With r²SCAN, we obtain for LaMgNSe in P3m1 (remark: without LO-TO splitting) a highest-frequency Γ mode without LO–TO splitting of 575 cm⁻¹.

Calculations on Ag2PdI6 in C2/m with r2SCAN+rVV10 (remark: without LO-TO splitting) yield a highest-frequency Γ mode without LO–TO splitting of 197 cm⁻¹.

With r²SCAN, we obtain for RbLaO2 in R-3m (remark: without LO-TO splitting) a highest-frequency Γ mode without LO–TO splitting of 415 cm⁻¹.

Calculations on LiTl4F5 in I4/m with r²SCAN (remark: without LO-TO splitting) yield a highest-frequency Γ mode without LO–TO splitting of 441 cm⁻¹.

With r2SCAN+rVV10, we obtain for SrPbI4 in P2/c (remark: without LO-TO splitting) a highest-frequency Γ mode without LO–TO splitting of 121 cm⁻¹.

With r²SCAN, we obtain for NaSi2BO6 in P4_3 (remark: without LO-TO splitting) a highest-frequency Γ mode without LO–TO splitting of 1197 cm⁻¹.

Calculations on Ba2TeI2 in R-3m with r2SCAN+rVV10 (remark: without LO-TO splitting) yield a highest-frequency Γ mode without LO–TO splitting of 121 cm⁻¹.

With GGA-PBEsol, we obtain for KCa4(BO3)3 in Ama2 (remark: without LO-TO splitting) a highest-frequency Γ mode without LO–TO splitting of 1295 cm⁻¹.

With r2SCAN+rVV10, we obtain for Bi4Re2O13 in P1 (remark: without LO-TO splitting) a highest-frequency Γ mode without LO–TO splitting of 1042 cm⁻¹.

With r2SCAN+rVV10, we obtain for Ba2Ta2O7 in Cmcm (remark: without LO-TO splitting) a highest-frequency Γ mode without LO–TO splitting of 874 cm⁻¹.

With r²SCAN, we obtain for BaBiO2Cl in Cmcm (remark: without LO-TO splitting) a highest-frequency Γ mode without LO–TO splitting of 562 cm⁻¹.

With r²SCAN, we obtain for LaOF in F-43m (remark: without LO-TO splitting) a highest-frequency Γ mode without LO–TO splitting of 358 cm⁻¹.

With r2SCAN+rVV10, we obtain for Na2CdSe2 in P3m1 (remark: without LO-TO splitting) a highest-frequency Γ mode without LO–TO splitting of 254 cm⁻¹.

With r2SCAN+rVV10, we obtain for PbSe6Br2 in C2/m (remark: without LO-TO splitting) a highest-frequency Γ mode without LO–TO splitting of 257 cm⁻¹.

Calculations on Mg2Si in Fm-3m with HSE (remark: without LO-TO splitting) yield a highest-frequency Γ mode without LO–TO splitting of 282 cm⁻¹. In the lab, it shows a highest zone-centre phonon of 267 cm⁻¹ (at 300 K).

With r²SCAN, we obtain for K3InF6 in R-3 (remark: without LO-TO splitting) a highest-frequency Γ mode without LO–TO splitting of 492 cm⁻¹.

Calculations on TlPt2S3 in P-3m1 with r2SCAN+rVV10 (remark: without LO-TO splitting) yield a highest-frequency Γ mode without LO–TO splitting of 356 cm⁻¹.

With GGA-PBEsol, we obtain for CsAcO2 in R3m (remark: without LO-TO splitting) a highest-frequency Γ mode without LO–TO splitting of 385 cm⁻¹.

With r²SCAN, we obtain for KBr2Cl in P2_1/m (remark: without LO-TO splitting) a highest-frequency Γ mode without LO–TO splitting of 247 cm⁻¹.

With r²SCAN, we obtain for Te7O12F4 in P1 (remark: without LO-TO splitting) a highest-frequency Γ mode without LO–TO splitting of 797 cm⁻¹.

Calculations on RbB5C in Pmc2_1 with r²SCAN (remark: without LO-TO splitting) yield a highest-frequency Γ mode without LO–TO splitting of 1192 cm⁻¹.

Calculations on Cu2SiSe3 in Cc with r²SCAN (remark: without LO-TO splitting) yield a highest-frequency Γ mode without LO–TO splitting of 429 cm⁻¹.

With r²SCAN, we obtain for SrMgH4 in Cmc21 (remark: without LO-TO splitting) a highest-frequency Γ mode without LO–TO splitting of 1435 cm⁻¹.

Calculations on TlF in F-43m with r2SCAN+rVV10 (remark: without LO-TO splitting) yield a highest-frequency Γ mode without LO–TO splitting of 165 cm⁻¹.

With r²SCAN, we obtain for HfTiO4 in P2/c (remark: without LO-TO splitting) a highest-frequency Γ mode without LO–TO splitting of 802 cm⁻¹.

With r²SCAN, we obtain for InPaO4 in R-3m (remark: without LO-TO splitting) a highest-frequency Γ mode without LO–TO splitting of 591 cm⁻¹.

Calculations on LiBO2 in I-42m with r2SCAN+rVV10 (remark: without LO-TO splitting) yield a highest-frequency Γ mode without LO–TO splitting of 1511 cm⁻¹.

With r2SCAN+rVV10, we obtain for α-CsSnBr3 (remark: without LO-TO splitting) a highest-frequency Γ mode without LO–TO splitting of 58 cm⁻¹.

With r2SCAN+D4, we obtain for Zn2P2S6 in C2/m (remark: without LO-TO splitting) a highest-frequency Γ mode without LO–TO splitting of 567 cm⁻¹. Experiment gives it a highest zone-centre phonon of 580.4 cm⁻¹ (monoclinic layered, 10 K, Raman spectroscopy).

With r²SCAN, we obtain for BaMgMo2O8 in P-3m1 (remark: without LO-TO splitting) a highest-frequency Γ mode without LO–TO splitting of 967 cm⁻¹.

Calculations on AsPO4 in P2_1 with HSE (remark: without LO-TO splitting) yield a highest-frequency Γ mode without LO–TO splitting of 1179 cm⁻¹.

With r²SCAN, we obtain for Li2MgF4 in Cmmm (remark: without LO-TO splitting) a highest-frequency Γ mode without LO–TO splitting of 582 cm⁻¹.